Calculated properties

crystal & symmetry & case & theory & remark & result & experiment \\
\hline
K5AgTe3 & P-62m & on the lattice of K5AgSe3 & HSE06@PBE & - & computed band gap Eg 2.15 eV & - \\
hexagonal HfGaN2F & P-6m2 & - & HSE06@PBE & - & computed lowest direct bandgap 2.658 eV & - \\
orthorhombic PbSn2Si5 & Cmm2 & - & PET-OMat-S (machine-learned potential) & - & cell volume per atom 26.2 Å3/atom & - \\
monoclinic AlGa2As2Sb & Cm & - & DFT-LDA & - & cell volume per atom 24.0 Å3/atom & - \\
cubic LaLu3B & Pm-3m & - & r2SCAN meta-GGA & - & DOS within ~0.2 eV of EF 1.173 states/eV per atom & - \\
Ag2ClBr & P4/nmm & - & PET-MAD-S 1.6 (machine-learned potential) & without LO-TO splitting & top zone-centre optical mode 185 cm⁻¹ & - \\
orthorhombic TaSc3O7 & C2221 & under biaxial strain of -2% in the (001) plane & DFT (PBE) & - & computed band gap Eg 3.40 eV & - \\
orthorhombic TiSiO4 & Cmmm & uniaxial [001] strain of +1.5% & revPBE & - & computed band gap Eg 1.12 eV & - \\
cubic Cu2O & Pn-3m & - & DFT (PBEsol) & - & computed band gap Eg 0.63 eV & band gap 2.1 eV (direct) \\
Hf2VN3 & P-3m1 & - & r2SCAN meta-GGA & - & DOS within ~0.4 eV of EF 0.449 states/eV per atom & - \\
Hg2SnSe2Te & I4/mmm & - & MACE-MPA-0 (machine-learned potential) & without LO-TO splitting & top zone-centre optical mode 133 cm⁻¹ & - \\
cubic HfO2 & Fm-3m & - & MACE-MPA-0+D3(BJ) (machine-learned potential) & - & energy per atom referenced to the P21/c structure 55.07 meV atom⁻¹ & - \\
delta-TiH2 & Fm-3m & - & DFT-LDA & - & DOS within ~0.2 eV of EF 0.555 states/eV per atom; mean Fermi speed 1.973 10⁵ m/s & - \\
orthorhombic SnMnCu2 & Cmcm & under biaxial strain of -2.25% in the (100) plane & WC & - & DOS within ~0.2 eV of EF 0.507 states/eV per atom; spin polarisation of the electronic states near the Fermi level -28.37 %; maximum site-projected spin moment 3.406 μB & unstrained SnMnCu2 (Heusler, Fm-3m): ordered moment 4.1 μB (for Mn) \\
monoclinic WP2 & C2/m & under biaxial strain of +1% in the (010) plane & DFT (PBEsol) & - & length of lattice vector a 8.552 Å; cell length b 3.132 Å; c lattice constant 7.527 Å; calculated density 9.276 g/cm3; nearest-neighbor distance averaged over all atoms 2.397 Å; minimum distance from W to its nearest neighbors 2.478 Å & WP2 (alpha, monoclinic OsGe2-type, C2/m): a = 8.49, b = 3.162, c = 7.456 Å (single crystal, single-crystal X-ray diffraction, on the paper's own axes); unstrained WP2 (α, C2/m): density 9.3 g/cm³ \\
monoclinic ScYSi2O7 & C2 & under biaxial strain of +3.6% in the (001) plane & r2SCAN+D3(BJ)-ATM & - & relative permittivity εr (electronic contribution, averaged over directions) 3.231; isotropically averaged refractive index n(λ → ∞) 1.798 & - \\
trigonal ordered CrW0.5Mo0.5N2 & P3m1 & under biaxial strain of +2.4% in the (0001) plane & PET-OMAD-S (machine-learned potential) & - & energy difference ΔE with respect to the unstrained lattice 19.70 meV atom⁻¹; half-trace of the in-plane stress tensor (compression negative) 14.21 GPa & - \\
orthorhombic PtHfSi & Pnma & under biaxial strain of +2% in the (001) plane & PET-OMAD-S (machine-learned potential) & - & energy difference ΔE with respect to the unstrained lattice 12.29 meV atom⁻¹; half-trace of the in-plane stress tensor (compression negative) 6.070 GPa & - \\
CdI2-type MgBr2 & P-3m1 & +1% biaxial strain in the (0001) plane & PET-MAD-S 1.6+D3(BJ) (machine-learned potential) & - & cell volume per atom 26.7 Å3/atom & - \\
monoclinic SnGaInMgN4 & Pm & - & DFT (PBEsol) & - & incompressibility 140 GPa & - \\
tetragonal RuHfPb2O6 & I4/m & - & r2SCAN meta-GGA & - & net magnetic moment μ 0.20 Bohr magnetons per atom & - \\
HfSe2 & - & ultrathin sheet, ε_biax = +2% in plane & DFT (PBEsol) & - & CBM depth below vacuum 4.96 eV & - \\
GeBiSbSe4 & - & ultrathin sheet, ε_biax = -1.2% in plane & DFT-LDA & doubtful: the gap is so narrow that the bands may be crossed or inverted & computed lowest direct bandgap 0.508 eV & - \\
orthorhombic ordered Si1.5Ge0.5C & Imm2 & under biaxial strain of -1.5% in the (001) plane & DFT (PBEsol) & - & cell volume per atom 12.7 Å3/atom & - \\
36R-ZnS & R3m & - & PET-OMat-S (machine-learned potential) & - & formation enthalpy -0.82 eV per atom & ZnS (phase not stated): formation enthalpy -202.9 kJ/mol (298 K) \\
orthorhombic ScLiBr4 & Cmmm & - & GW (G0W0@PBE) & - & computed lowest direct bandgap 4.565 eV & - \\
rhombohedral FeBiO3 & R3c & - & DFT (PBEsol) & - & maximum site-projected spin moment 3.633 μB & ordered moment 3.9 μB (for Fe, give or take 0.2, including the spin that spreads onto neighbouring oxygen, at 5 K, by inelastic neutron scattering, on a single crystal) \\
hexagonal diamond Sn & P63/mmc & - & DFT-LDA & - & cell volume per atom 33.8 Å3/atom & Sn (I41/amd): volume 27.06 Å³/atom (298 K, diffraction) \\
monoclinic GaIn2N3 & Cm & under biaxial strain of -0.5% in the (010) plane & PET-MAD-S 1.6 (machine-learned potential) & - & cell volume per atom 14.0 Å3/atom & - \\
cubic SnMg3O4 & Pm-3m & - & LAK & - & DOS within ~0.2 eV of EF 0.051 states/eV per atom & - \\
HfTiO4 & Cmmm & - & r2SCAN meta-GGA & - & cell volume per atom 11.5 Å3/atom & - \\
monoclinic ordered CsSn2Cl2.5Br2.5 & Cm & - & DFT (PBE) & doubtful & directionally averaged hole effective mass (harmonic mean) 3.863 mₑ & - \\